| compound | symmetry | functional | spin moment of Cr [μB] | expt. |
|---|---|---|---|---|
| PdCrO2 | R-3m | optB86b-vdW | 2.18 | ordered moment 2.2 μB (for Cr, at 2 K, by neutron diffraction, on a single crystal) |